Computed values

Formula  Space group  System  Method  Calculated direct band gap [eV]  experiment
antifluorite Li2S  Fm-3m  at 20 GPa  GW (G0W0@PBE)  6.902  -
rhombohedral NaN3  R-3m, rhombohedral  under 6 GPa  HSE06@PBE  5.574  -
trigonal ordered Ga0.5Sc0.5N  P3m1, trigonal  constrained to the GaAlN2 lattice  HSEsol  4.504  -
trigonal ordered Si0.5Ge0.5  P3m1, trigonal  -  GW (G0W0@PBE)  1.463  -
hexagonal CdS  P63/mmc, hexagonal  -  PBE0@PBE  2.327  CdS (P63mc): band gap = 2.4 eV (295 K)
trigonal CaZn2P2  P-3m1, trigonal  uniaxial ε_[0001] = -3%, ε⊥ = 0  RPBE+D3  0.995  -
rutile MgF2  P42/mnm  at 4 GPa  HSE06@PBE  9.548  MgF2 (P42/mnm) at ambient pressure: band gap = 12.4 eV (reflectance)
tetragonal KNaTe  P4/nmm, tetragonal  -  LDA  1.824  -
antifluorite Rb2S  -  -  PBEsol  2.438  -
wurtzite CdSe  -  under 2 GPa  rSCAN  1.135  CdSe (P63mc) at ambient pressure: band gap = 1.73 eV (bulk)
trigonal ZrSiC2  P3m1, trigonal  uniaxially strained by +2.4% along [11-20]  HSE06@PBE  1.720  -
2H-AlN  -  uniaxial ε_[1-100] = +2.4%, ε⊥ = 0  PBEsol0  5.924  unstrained AlN (wurtzite, P63mc): band gap = 6.2 eV (300 K, direct)
rock-salt LiF  -  uniaxially strained by +1% along [001]  HSE06@PBE  11.38  unstrained LiF (Fm-3m): band gap = 14.2 eV
fluorite CaF2  -  -  PBEsol  7.466  smallest direct gap = 12.1 eV (far-UV reflectance)
cubic NbFeSb  F-43m, cubic  -  rSCAN  1.380  -
rhombohedral RbBiS2  R-3m, rhombohedral  constrained to the KBiS2 lattice  PBEsol  1.604  -
cubic HfPtSi  F-43m, cubic  +0.75% biaxial strain parallel to (111)  PBE0@PBE  3.350  -
cassiterite (SnO2)  -  +0.75% biaxial strain parallel to (001)  LDA (VWN)  0.742  unstrained SnO2 (rutile, P42/mnm): band gap = 3.8 eV (powder, UV-vis-NIR diffuse reflectance)
MgCdHgS3  P3m1  -  GW (G0W0@PBE)  1.334  -
rock-salt KF  -  under 6 GPa  WC  6.904  KF (Fm-3m) at ambient pressure: band gap = 10.9 eV
alpha-CsCl  Pm-3m, cubic  -  HSE06@PBE  6.643  band gap = 8.2 eV
zinc-blende AlP  F-43m  +2% biaxial strain in the (001) plane  LDA  2.748  unstrained AlP (zincblende, F-43m): smallest direct gap = 3.63 eV (at zone centre, extrapolated to 0 K)
rhombohedral GaBP2  R3m, rhombohedral  applied [0001]–[1-100] shear of +3.6%  HSE06@PBE  2.087  -
wurtzite BeO  -  -  r2SCAN  8.498  band gap = 10.4 eV